We ran HSE06+D3 on ZnGa2SnP4 (space group Pc, no. 7) and found that its calculated E_g (direct) is 1.90 eV, its calculated energy gap including spin-orbit interaction is 1.76 eV, its ρ is 4.47 g/cm3 and its signed distance to the hull of all other phases (positive above) is 13 meV/atom.

When MgNi2O4 (space group P2/m, no. 10) is calculated with r2SCAN+U, the net spin moment is 0.0 μ_B/atom.

When Li3(O2)F (space group P63/mmc, no. 194) is calculated with hybrid DFT (HSE06), the calculated E_g (direct) is 4.90 eV.

We ran DFT (r2SCAN) on SiAs (space group P21/m, no. 11) and found that its calculated band gap is 1.2 eV. As measured, SiAs (C2/m) has a band gap of 1.45 eV (powder, diffuse reflectance).

We ran strained cells' levels (r2SCAN, without spin-orbit coupling) on Sr4PtAs2 (space group I-42d, no. 122) (temperature: 900, bands: hse06, carriers: electrons, doping: 19) and found that its electron deformation potential is 2.1 eV.

We ran DFT (r2SCAN) on PdZn5 (space group P-62m, no. 189) and found that its net spin moment is 0.0 μ_B/atom.

We ran DFT (r2SCAN) on GeRe2O6 (space group P42/mnm) and found that its V/N is 10 Å³/atom.

When MgAl2SiO6 (space group R3, no. 146) is calculated with hybrid DFT (HSE06), the heat of formation is -3.0 eV/atom.

We ran DFT (r2SCAN) on ThSn4 (space group P4/mmm, no. 123) and found that its elastic shear modulus is 23 GPa and its Young modulus is 62 GPa.

When the pyrite-type CdSe2(210) surface (space group Pa-3, no. 205) is calculated with DFT (r2SCAN), the specific surface energy is 0.3 J m-2.

When LiLa3Y3Al3Se14 (space group P3, no. 143) is calculated with evGW0, the calculated band gap is 3.5 eV.

When NaSmW2O8 (space group I-4, no. 82) is calculated with DFT (r2SCAN) (remark: 4f moments left out), the net spin moment is 0.0 μ_B/atom.

When RuSb3 (space group Im-3, no. 204) is calculated with DFT (r2SCAN), the bulk modulus B is 95 GPa.

When U2V2C3 (space group C2/m, no. 12) is calculated with r2SCAN, for the best-conducting or the mean polarisation (remark: above a zero of ε1 at 0.82 eV that is too damped to count), the E_pl of the lowest plasmon mode (best-conducting or average polarization) is 17.46 eV.

We ran DFT (r2SCAN) on Li3CaSbO5 (space group P-1, no. 2) and found that its heat of formation is -2.3 eV/atom.

When Cr3Te4 (space group Pm-3m, no. 221) is calculated with DFT (r2SCAN), the heat of formation is -0.3 eV/atom.

We ran DFT (r2SCAN) on ScCdSbTe (space group P63mc, no. 186) and found that its V/N is 30 Å³/atom.

When MnPdO4 (space group P21212, no. 18) is calculated with hybrid DFT (HSE06), the calculated E_g (direct) is 2.13 eV, the ρ is 6.48 g/cm3 and the signed distance to the hull of all other phases (positive above) is 108 meV/atom.

We ran r2SCAN+rVV10 on In4Te7Se3 (space group Pm, no. 6) and found that its V/N is 32 Å³/atom.

When the LiGaSi5As6(0001) surface (space group P31m, no. 157) is calculated with DFT (r2SCAN) (remark: may be polar), the specific surface energy is 0.2 J m-2.

We ran DFT (r2SCAN) on trigonal BaSi2 (space group P-3m1) and found that its bulk modulus B is 55 GPa. As measured, BaSi2 (Pnma) has a bulk modulus of 27.9 GPa.

We ran r2SCAN+rVV10 with the gap of HSE06, with independent particles on CdGeTe2 (space group P3m1, no. 156) and found that its maximum principal index of refraction at λ = 1550 nm is 3.93.

When Pr4InTe3 (space group Pm-3m, no. 221) is calculated with r2SCAN+rVV10, from the optical spectrum, the Drude plasma frequency is 3.06 eV.

When CuAsS2 (space group Pnma, no. 62) is calculated with hybrid DFT (HSE06), the calculated band gap is 1.1 eV.

When Ge3P4 (space group I-42m) is calculated with DFT (r2SCAN), the elastic shear modulus is 45 GPa and the Young modulus is 108 GPa.

When layered LiTiO2 (space group R-3m) is calculated with DFT (r2SCAN), the calculated band gap is 0.0 eV.

We ran hybrid DFT (HSE06) on Zn3In8Sn3N14 (space group P21, no. 4) and found that its calculated band gap is 1.0 eV.

We ran phonons alone in r2SCAN, at 300 K on HfZrO (space group P31m, no. 157) and found that its electron λ_mfp (300 K, r2SCAN) is 7.8 nm.

When Li5Ti8O16 (space group P1) is calculated with DFT (r2SCAN), the net spin moment is 0.0 μ_B/atom.

We ran DFT (r2SCAN) on Fe3Co2Ir3 (space group P4mm, no. 99) and found that its V/N is 13 Å³/atom.

When Cr3SnS8 (space group R-3m, no. 166) is calculated with DFT (r2SCAN), the heat of formation is -0.6 eV/atom.

When Sc3PS2 (space group Immm) is calculated with r2SCAN, from the optical spectrum, the Drude plasma frequency is 5.16 eV.